Computed values

* AsSeCl (space group P3m1), at 3 GPa: PET-MAD-S 1.6+D3(BJ) (machine-learned potential) lowest optical phonon at the zone centre (negative if imaginary) 114.7 cm⁻¹
* Li2BaTe2 (space group I4/mmm): MACE-MPA-0 (machine-learned potential) bulk modulus 26 GPa
* Sr2Al3Ge (space group P-6m2): DFT-PBEsol resistivity times mean free path, ρλ (along c) 95.23 10⁻¹⁶ Ω m²
* CrB-type NiB: PET-OMAD-S (machine-learned potential) shear modulus (Hill average) 111.6 GPa, Young's modulus (Hill average) 294.3 GPa, Poisson's ratio (Hill average) 0.319, longitudinal speed of sound in a polycrystal 7.555 km/s, transverse speed of sound in a polycrystal 3.895 km/s, elastic Debye temperature 653.4 K
* Fe2Al3Ga (space group C2), biaxial ε∥ = +1%, (001) plane: DFT-HSE06 calculated band gap 0.72 eV
* NaGaO2 (space group R-3m), biaxial ε∥ = +2%, (0001) plane: DFT (LDA) volume 10.2 Å³/atom; vs observed: unstrained NaGaO2 (Pna21): volume 13.12 Å³/atom (diffraction)
* TaAgAl (space group Imma): DFT-r2SCAN formation energy -0.01 eV/atom
* spinel CdAl2O4, [110]–[001] shear strain: +3%: evGW0@r2SCAN calculated band gap 5.03 eV
* KRbSiF2Cl4 (space group Cm): DFT-r2SCAN highest zone-centre vibration of the computed cell 841.3 cm⁻¹, energy of mixing from Rb2SiF2Cl4 and K2SiF2Cl4 in the C2/m structure 2.996 meV/atom
* D019 WIr3 (space group P63/mmc): DFT-HSE06 density of states within about 0.2 eV of the Fermi level 0.361 states/eV per atom
* Al2GeSi (space group Cm): PET-MAD-S 1.6 (machine-learned potential) (remark: without LO-TO splitting) highest zone-center phonon frequency 310 cm-1
* La2Co4Sb3As (space group Amm2): PBEsol+SOC net magnetic moment 0.34 μB/atom
* HfGe2 (space group Fddd), same cell size and shape as TiGe2: GAM density of states within about 0.2 eV of the Fermi level 0.276 states/eV per atom
* CSi9 (space group I-4): DFT-HSE06 calculated smallest direct gap 1.727 eV
* AlB2-type MgB2 (space group P6/mmm): DFT-HSE06 calculated band gap 0.00 eV; vs observed: band gap 0 eV (a metal, no gap)
* Sr2AlAu (space group Amm2): MS-B86bl (remark: doubtful: it includes the strain energy of another functional's geometry) formation energy -0.47 eV/atom